Simulation summary

Task: estimate the r2SCAN meta-GGA result for Sr<sub>2</sub>CdZn<sub>3</sub> in Cm, monoclinic.
Answer: bulk modulus 38 GPa

Q: What does r2SCAN+rVV10 give for a (0001) slab of TlPt<sub>2</sub>S<sub>3</sub> in P-3m1, trigonal?
A: The IP is 5.22 eV.

Q: What does r2SCAN, against HSE06's band edges give for interstitial Ag in SnNbO4 in Cm?
A: The depth ΔE of the deepest defect level from the closer of E<sub>c</sub> and E<sub>v</sub> is 0.86 eV.

Task: estimate the r2SCANh result for Y<sub>8</sub>Sc<sub>18</sub>VN<sub>27</sub> in C2/m, monoclinic.
Answer: heat of formation -2.04 eV atom⁻¹

Task: estimate the r2SCAN+U result for SrBi<sub>3</sub>Fe<sub>3</sub>TiO<sub>12</sub> in R3, rhombohedral.
Answer: elongation ratio of the Wulff shape 1 and flatness of the Wulff polyhedron 1.05

Task: estimate the r2SCAN+rVV10 result for AuMo<sub>7</sub>Se<sub>16</sub> in P1, triclinic (remark: the magnetic order is undecided).
Answer: largest atom-resolved magnetic moment 0.39 μ_B and saturation magnetization 0.02 T

Task: estimate the HSE06 hybrid DFT result for CuMg<sub>3</sub>O<sub>4</sub> in Pm-3m, cubic.
Answer: heat of formation -2.22 eV atom⁻¹

Task: estimate the r2SCAN+rVV10 result for a (40-1) slab of Sr<sub>4</sub>Nb<sub>5</sub>O<sub>15</sub> in C2/m, monoclinic.
Answer: E<sub>surf</sub> 1.37 J m⁻²

Q: What does r2SCAN meta-GGA give for Pd<sub>6</sub>CuZn<sub>2</sub> in P4<sub>2</sub>/mnm, tetragonal?
A: The mean atomic volume is 14.1 Å^3/atom.

Q: What does the study of doping limits (r2SCAN+rVV10, against HSE06's band edges) give for Sn<sub>2</sub>Sb<sub>2</sub>Te<sub>4</sub>S in P-3m1, trigonal?
A: The CBM energy minus n-type Fermi-level pinning energy is 0.42 eV and the p-type dopability limit above the valence band edge is -0.33 eV.

Task: estimate the HSE06 hybrid DFT result for Cd<sub>2</sub>PbAs<sub>4</sub> in Pnma, orthorhombic.
Answer: computed smallest direct gap 0.21 eV

Q: What does the study of a defect (r2SCAN, against HSE06's band edges) give for an interstitial S atom in LuBiO<sub>4</sub> in P4/nbm, tetragonal?
A: The defect formation energy at mid-gap under the most favorable growth conditions is 1.48 eV and the midgap interstitial formation energy E<sub>form</sub> relative to the elemental phase is -4.84 eV.

Task: estimate the r2SCAN meta-GGA result for a (20-1) slab of α-Fe<sub>6</sub>Ga<sub>5</sub>.
Answer: E<sub>surf</sub> 1.69 J m⁻²

Q: What does r2SCAN+U, with HSE06's ε∞ give for Ni-diopside (CaNiSi<sub>2</sub>O<sub>6</sub>)?
A: The static k value is 8.2.
In experiments on it, the static permittivity is 8.3 (monoclinic C2/c, ceramic, at 8-12 GHz, corrected for porosity).

Q: What does r2SCAN meta-GGA give for SrZnGe<sub>2</sub> in Cmcm, orthorhombic?
A: The shear modulus is 31 GPa and the modulus of elasticity is 79 GPa.

Task: estimate the DD-r2SCANH with spin-orbit coupling result for Lu2Si2O7 in P43212.
Answer: computed VBM–CBM gap 8.71 eV
Experimentally, Lu2Si2O7 (C2/m) has an optical gap of 7.15 eV (10 K, exciton peak in synchrotron VUV luminescence excitation).

Task: estimate the r2SCAN meta-GGA result for Bi<sub>2</sub>ZnO<sub>5</sub> in Pbca, orthorhombic.
Answer: shear modulus 42 GPa and modulus of elasticity 111 GPa

Q: What does RPBE give for the (110) surface of B2 FeCo in Pm-3m?
A: The RPBE adsorption energy of H is -0.47 eV.

Q: What does the study of doping limits (r2SCAN, against HSE06's band edges) give for AlSbO<sub>4</sub> in Cmmm, orthorhombic?
A: The CBM energy minus n-type Fermi-level pinning energy is 0.26 eV, the p-type dopability limit above the valence band edge is 1.48 eV and the lower of the two doping limits, each measured into the gap from its band edge is 0.26 eV.

Task: estimate the r2SCAN meta-GGA result for CsCl-type ZrRu.
Answer: net magnetic moment μ 0.00 μB per atom

Q: What does r2SCAN meta-GGA give for B1 NbC (treated as non-magnetic)?
A: The ρ is 7.74 g cm⁻³, the atomization energy per atom is 7.65 eV atom⁻¹ and the D(E<sub>F</sub>) is 0.35 per eV per atom.
When NbC (B1, Fm-3m) is measured, the cohesive energy is 8.136 eV per atom. When NbC (fcc, Fm-3m) is measured, the density is 7.84 g/cm³ (from lattice parameter).

Task: estimate the rev-vdW-DF2 result for Ni(ClO4)2 in R-3.
Answer: heat of formation -0.03 eV atom⁻¹

Q: What does r2SCAN+rVV10 give for Ti<sub>4</sub>Zn<sub>3</sub>Al in Pmmm, orthorhombic?
A: The heat of formation is -0.31 eV atom⁻¹.

Task: estimate the HSE06 hybrid DFT result for Hg<sub>3</sub>SeS<sub>2</sub> in Cc, monoclinic.
Answer: computed smallest direct gap 0.14 eV and bandgap calculated with spin–orbit coupling (SOC) 0.10 eV